With DFT-LDA, we obtain for Sn2SeS3 (space group R-3m) an average volume per atom of 23 A^3/atom.
Calculations on Sc₂ZnGa (space group Fm3̄m, cubic) with HSEsol yield an average volume per atom of 18 A^3/atom.
Calculations on YZr2N3 (space group I4/mmm) with AM05 yield an average volume per atom of 12 A^3/atom.
With MACE-MPA-0 (machine-learned potential), we obtain for Al₂ZrO₅ (space group Cmcm, orthorhombic) an average volume per atom of 12 A^3/atom.
With r2SCAN+SOC, we obtain for Ag₄SnIn (space group P4/mmm, tetragonal) an average volume per atom of 20 A^3/atom.
With TM, we obtain for V₆AlGe (space group Amm2, orthorhombic) (remark: doubtful: the cell isn't fully relaxed) an average volume per atom of 13 A^3/atom.
Calculations on L10 AuCu (space group P4/mmm) (-2% uniaxial strain along [100]) with r2SCAN+SOC yield an average volume per atom of 14 A^3/atom. Experimentally, unstrained AuCu (P4/mmm) has a volume of 14.39 Å³/atom (diffraction).
With HSE06 hybrid DFT, we obtain for LaBiO₂Te (space group I4mm, tetragonal) an average volume per atom of 21 A^3/atom.
With MACE-MPA-0 (machine-learned potential), we obtain for Hf₂MoAg (space group P4/mmm, tetragonal) an average volume per atom of 19 A^3/atom.
Calculations on Cu₂In₃ (space group P3̄m1, trigonal) with PET-OMat-S (machine-learned potential) yield an average volume per atom of 20 A^3/atom.
With GGA-PBEsol, we obtain for Mg₂PbSiSb₄ (space group I4̄, tetragonal) (-0.8% equibiaxial strain in (001)) an average volume per atom of 33 A^3/atom.
Calculations on MnP-type nickel monosilicide (+1% equibiaxial strain in (100)) with GFN1-xTB (tight binding) (remark: doubtful: it relaxed to a cell whose proportions differ from the given one's by over 8%) yield an average volume per atom of 14 A^3/atom. As measured, unstrained NiSi (Pnma) has a volume of 12.15 Å³/atom (diffraction).
Calculations on W₃Co (space group Pm3̄n, cubic) with HSE06 hybrid DFT yield an average volume per atom of 15 A^3/atom.
With GGA-PBEsol, we obtain for KLi₂BiS₄ (space group I4̄2m, tetragonal) an average volume per atom of 24 A^3/atom.
Calculations on Ti₆AuTe₂ (space group P6̄2m, hexagonal) with AM05 yield an average volume per atom of 18 A^3/atom.
With HSE06 hybrid DFT, we obtain for Zr2RuSi2 (space group Immm) an average volume per atom of 17 A^3/atom.